{"compound": "ordered SrZr0.5Ti0.5O3", "space_group": "P4/mmm", "method": "r2SCAN+rVV10", "volume per atom [Å³ per atom]": 13.0}
{"compound": "MgS2", "space_group": "P63/mmc", "method": "PET-OMAD-S (machine-learned potential)", "volume per atom [Å³ per atom]": 20.2}
{"compound": "Mg2ZnO3", "space_group": "P3m1", "system": "+0.8% biaxial strain in the (0001) plane", "method": "rigid-ion Morse (force field)", "volume per atom [Å³ per atom]": 11.9}
{"compound": "epsilon-Cu3Sn", "space_group": "Pmmn", "system": "-3% uniaxial strain along [001]", "method": "DFT (PBEsol)", "volume per atom [Å³ per atom]": 13.8, "experiment": "unstrained Cu3Sn (Pmmn): volume = 14.05 Å³/atom (diffraction)"}
{"compound": "MoSiC2", "space_group": "P-4m2", "system": "+2% biaxial strain in the (001) plane", "method": "DFT (PBEsol)", "volume per atom [Å³ per atom]": 11.8}
{"compound": "CaCd2Sb2", "space_group": "P-3m1", "method": "DFT (PBEsol)", "volume per atom [Å³ per atom]": 27.7, "experiment": "volume = 28.44 Å³/atom (diffraction)"}
{"compound": "Nb4C3Hf", "space_group": "P63/mmc", "system": "-3% biaxial strain in the (0001) plane", "method": "DFT (PBEsol)", "volume per atom [Å³ per atom]": 12.8}
{"compound": "InAgCu2", "space_group": "P-3m1", "method": "WC", "volume per atom [Å³ per atom]": 15.7}
{"compound": "YZr2Ni3Al3", "space_group": "Imm2", "method": "PET-OMat-S (machine-learned potential)", "volume per atom [Å³ per atom]": 16.7}
{"compound": "YAu2", "space_group": "I4/mmm", "method": "DFT (PBEsol)", "volume per atom [Å³ per atom]": 20.3}
{"compound": "TaSi3C2Ge2", "space_group": "Pm", "system": "at 20 GPa", "method": "DFT (r2SCAN)", "volume per atom [Å³ per atom]": 12.1}
{"compound": "Y2OSe2", "space_group": "Pnma", "method": "MACE-MPA-0+D3(BJ) (machine-learned potential)", "volume per atom [Å³ per atom]": 21.4}
{"compound": "HgTe", "space_group": "F-43m", "method": "DFT (r2SCAN)", "volume per atom [Å³ per atom]": 35.5, "experiment": "volume = 34.01 Å³/atom (diffraction)"}
{"compound": "copper (Cu)", "method": "GFN1-xTB (tight binding)", "volume per atom [Å³ per atom]": 14.0, "experiment": "volume = 11.60 Å³/atom (diffraction)"}
{"compound": "rock-salt lithium chloride", "space_group": "Fm-3m", "method": "DFT-LDA", "volume per atom [Å³ per atom]": 15.4, "experiment": "volume = 17.00 Å³/atom (diffraction)"}
{"compound": "PbSiC2", "space_group": "P63mc", "method": "revPBE+D3", "volume per atom [Å³ per atom]": 14.2}
{"compound": "MgZn2O3", "space_group": "Cm", "system": "+1.5% biaxial strain in the (001) plane", "method": "DFT-LDA", "volume per atom [Å³ per atom]": 11.5}
{"compound": "NbW3Se8", "space_group": "Pmm2", "method": "rev-vdW-DF2", "volume per atom [Å³ per atom]": 20.9}
{"compound": "Sn4AsF4Cl", "space_group": "Cm", "system": "at 3 GPa", "method": "rev-vdW-DF2", "volume per atom [Å³ per atom]": 19.0}
{"compound": "ordered In0.125Ga0.5Al0.375N", "space_group": "Cm", "system": "+3% uniaxial strain along [001]", "method": "SevenNet-0 (machine-learned potential)", "volume per atom [Å³ per atom]": 11.9}
{"compound": "ordered Zr0.5Hf0.5O2", "space_group": "R-3m", "method": "DFT (PBE)", "volume per atom [Å³ per atom]": 11.0}
{"compound": "GeSi6C", "space_group": "Cm", "method": "PET-OMat-S (machine-learned potential)", "volume per atom [Å³ per atom]": 17.8}
{"compound": "LuIn2Si", "space_group": "P4/mmm", "method": "PW91", "volume per atom [Å³ per atom]": 22.2}
{"compound": "ordered Sn0.5Ge0.5Te", "space_group": "R-3m", "system": "+1.6% biaxial strain in the (0001) plane", "method": "PET-OMat-S (machine-learned potential)", "volume per atom [Å³ per atom]": 30.3}
{"compound": "Ga2Ge2Se2S3", "space_group": "P3m1", "method": "rev-vdW-DF2", "volume per atom [Å³ per atom]": 20.5}
{"compound": "ramsdellite manganese dioxide", "space_group": "Pnma", "method": "SevenNet-0+D3(BJ) (machine-learned potential)", "remark": "not the ground state; doubtful: it relaxed to a cell whose proportions differ from the given one's by over 8%", "volume per atom [Å³ per atom]": 10.2, "experiment": "volume = 9.96 Å³/atom (diffraction)"}
{"compound": "WMo2N3", "space_group": "C2/m", "system": "C2/m order with 33% unlike pairs", "method": "DFT (PBE)", "volume per atom [Å³ per atom]": 10.1}
{"compound": "AlB2-type tantalum diboride", "space_group": "P6/mmm", "method": "LAK", "volume per atom [Å³ per atom]": 9.3, "experiment": "volume = 8.93 Å³/atom (diffraction)"}
{"compound": "LaYNi2S6", "space_group": "P4/mmm", "method": "DFT (PBE)", "volume per atom [Å³ per atom]": 18.4}
{"compound": "tin(II) iodide (SnI2)", "space_group": "R-3m", "method": "r2SCAN+rVV10", "volume per atom [Å³ per atom]": 40.7}
{"compound": "CaCu5-type YCu5", "space_group": "P6/mmm", "system": "-1% biaxial strain in the (0001) plane", "method": "optB88-vdW", "volume per atom [Å³ per atom]": 14.5, "experiment": "unstrained YCu5 (P6/mmm): volume = 14.81 Å³/atom (diffraction)"}
{"compound": "SrFe2P4O14", "space_group": "P-1", "system": "-1.5% biaxial strain in the (001) plane", "method": "DFT (PBEsol)", "remark": "not the ground state", "volume per atom [Å³ per atom]": 12.1, "experiment": "unstrained SrFe2P4O14 (P-1): volume = 12.15 Å³/atom (298 K, diffraction)"}